Compound & Space group & System & Method & Remark & Result & expt. \\
\hline
hexagonal Gd2O3 & P-3m1 & - & r²SCAN & - & volume 14.2 Å³/atom & Gd2O3 (Ia-3): volume = 15.70 Å³/atom (diffraction) \\
WBe₃N₄ & #26 & - & r²SCAN & - & volume 8.7 Å³/atom & - \\
LiNi₂O₅P & #9 & - & r²SCAN+U & - & density 4.24 g/cm³; energy above competing phases 126 meV/atom & - \\
Y2TaTe5 & P-1 & - & the learned potential PET-MAD, at its own relaxed structure and not DFT's & - & volume in a learned potential, at its own relaxed structure 33.42 Å³ per atom; formation energy in a learned potential, at its own relaxed structures -1.145 eV per atom; energy above rivals in a learned potential, at its own relaxed structures 92 meV per atom & - \\
BaTe₂O₇ & #63 & - & r²SCAN & - & net moment 0.00 μB/atom & - \\
Hf3B & Pmc21 & - & r²SCAN & - & volume 17.7 Å³/atom & - \\
TcTi₂O₆ & #113 & - & a test of r²SCAN+U's magnetic order (no splitting calculated) & not an altermagnet, but too close in energy to one to be ranked & mean altermagnetic splitting in HSE06 0.000 eV & - \\
Mg3RuO5 & Cmme & - & r²SCAN & the magnetic order is undecided & net moment 0.00 μB/atom & - \\
Ni₅Si₁₁ & #229 & spin-restricted & r²SCAN & - & volume 13.2 Å³/atom & - \\
TiSnO4 & P-421m & - & r²SCAN+rVV10 & - & computed band gap 2.24 eV & - \\
WOCl₂ & #12 & - & r²SCAN+U+rVV10 & the magnetic order is undecided & net moment 0.00 μB/atom & - \\
InNiCr₂ & #99 & - & r²SCAN & - & largest atomic moment 2.92 μB; magnetisation 0.00 T; size of the spin polarisation at Fermi level 0.00 % & - \\
Zr2IrSn & P21/m & - & r²SCAN & - & volume 21.4 Å³/atom & - \\
Ti3RuC & P4/mmm & - & r²SCAN & - & bulk modulus 206 GPa & - \\
Fe₅Si₃ & #193 & (101̄1) slab & r²SCAN & - & surface energy 1.98 J/m2 & - \\
ordered Cd₀.₅Zn₀.₅Se & #115 & - & HSE & - & computed band gap 1.79 eV & Cd0.5Zn0.5Se (alloy, F-43m): band gap = 2.1 eV (experimental value quoted from Adachi's 2009 compilation) \\
Y₂Eu₂Se₅ & #55 & - & r²SCAN & the magnetic order is undecided & net moment 1.55 μB/atom & - \\
VAsO₄F & #19 & - & r²SCAN+U+rVV10 & - & largest atomic moment 0.73 μB; magnetisation 0.12 T; lead of parallel spins over the best other order 1 meV per magnetic atom & - \\
SrSn2Se5 & Pna21 & - & r²SCAN & - & volume 28.2 Å³/atom & - \\
anhydrous carnotite (VUKO₆) & - & - & r²SCAN+rVV10 & - & energy of formation -2.93 eV/atom & - \\
TiCeGe₂ & #11 & - & r²SCAN & - & net moment 0.03 μB/atom & - \\
Ti₃AlTbCa₃O₁₂ & #206 & - & B3LYP & - & energy of formation -3.48 eV/atom & - \\
BaMgO2 & P3121 & - & r²SCAN+rVV10 & - & density 4.79 g/cm³; energy above competing phases 68 meV/atom; cohesive energy 5.30 eV/atom & - \\
Zn₂SiO₄ & #70 & - & HSE & - & computed band gap 4.38 eV & Zn2SiO4 (willemite, R-3): band gap = 5.4 eV \\
Fe₄Cu₃NdO₁₂ & #204 & - & r²SCAN+U & - & shear modulus 104 GPa; Young's modulus 268 GPa & - \\
Ag₅PO₄ & #82 & - & r²SCAN+rVV10 & - & energy of formation -0.87 eV/atom & - \\
VNiNaF₇ & #74 & - & r²SCAN+U & - & computed least direct gap 1.79 eV & - \\
Ni₄Sb₃Te₂ & #194 & element: Ni & r²SCAN, with a core hole & - & mean Ni 2p3/2 binding energy with a core hole 852.75 eV; range of the Ni 2p3/2 binding energies over the sites 0.12 eV & - \\
WTa₃ & #71 & - & r²SCAN & - & volume 17.4 Å³/atom & - \\
Ti₂NaSe₃ & #194 & (101̄2) slab & r²SCAN & - & surface energy 0.57 J/m2 & - \\
Co₂As₂O₇ & #143 & - & r²SCAN+U & - & density 4.09 g/cm³; energy above competing phases 127 meV/atom & - \\
K4TlAgS4 & I222 & - & r²SCAN & - & density 3.38 g/cm³; energy above competing phases 24 meV/atom; cohesive energy 2.98 eV/atom & - \\